DFT results

Compound; Space group; System; Functional; Result; experimental value
rock-salt HfN; Fm-3m, no. 225; -; optB88-vdW; cell volume per atom 11.6 Å^3/atom; volume 11.53 Å³/atom (diffraction)
GaAl3O6; R-3, no. 148; R-3 order with 12% unlike pairs; DFT (PBEsol); formation energy from the elements -2.85 eV atom⁻¹; -